BLYP run on Ba2GaSe4 (space group P21/c) finished: lattice constant a = 13.631 Å, lattice constant b = 6.652 Å, lattice constant c = 21.753 Å, cell angle β = 104.83 degrees [measured: a = 13.239, b = 6.431, c = 20.643 Å (single crystal, single-crystal X-ray diffraction, on the paper's own axes)]
revPBE+D3 run on calciotantite (CaTa4O11) finished: lattice constant a = 6.245 Å, lattice constant c = 12.316 Å [measured: a = 6.217, c = 12.271 Å (diffraction)]
HSEsol run on B27 FeB finished: spin moment of Fe = 2.87 μB [measured: ordered moment 1.1 μB (for Fe, 4 K, magnetisation)]
HSEsol run on Ba3Gd2P4S16 (space group Pbcn) finished: lattice constant a = 19.019 Å, lattice constant b = 10.222 Å, lattice constant c = 12.685 Å [measured: a = 19.127, b = 10.28, c = 12.648 Å (293 K, diffraction, on the paper's own axes)]
DFT-PBEsol run on BaSrTi2O6 (space group Fm-3m) finished: energy of formation = -3.2 eV per atom
G0W0 from r²SCAN run on alpha-TeO2 (space group P41212), on the r2SCAN structure finished: calculated least direct gap = 4.66 eV [measured: smallest direct gap 3.79 eV (alpha-TeO2 (paratellurite), powder, diffuse reflectance spectroscopy)]
revPBE run on rock-salt LiCl (space group Fm-3m) finished: electronic permittivity = 2.83 [measured: electronic permittivity 2.78]
r²SCAN0 run on bismuth manganese oxide (BiMn2O5) (space group Pbam) finished: bulk modulus = 152 GPa [measured: bulk modulus 138 GPa (synchrotron powder XRD in diamond anvil cell)]
BLYP run on perovskite KZnF3 (space group Pm-3m) finished: static permittivity = 12 [measured: static permittivity 8.85]
B3LYP run on ceria (CeO2) finished: bulk modulus = 191 GPa [measured: bulk modulus 202 GPa (cubic fluorite, high-pressure powder XRD)]
r²SCAN+D3 run on α-MnS (remark: D3 may have made this false) finished: spin moment of Mn = 4.27 μB [measured: ordered moment 5 μB (α, for Mn, 4.2 K)]
DFT (LDA) run on lanthanum boride (LaB6) (space group Pm-3m) finished: bulk modulus = 190 GPa [measured: bulk modulus 170 GPa (single crystal, 200 K, ultrasonic)]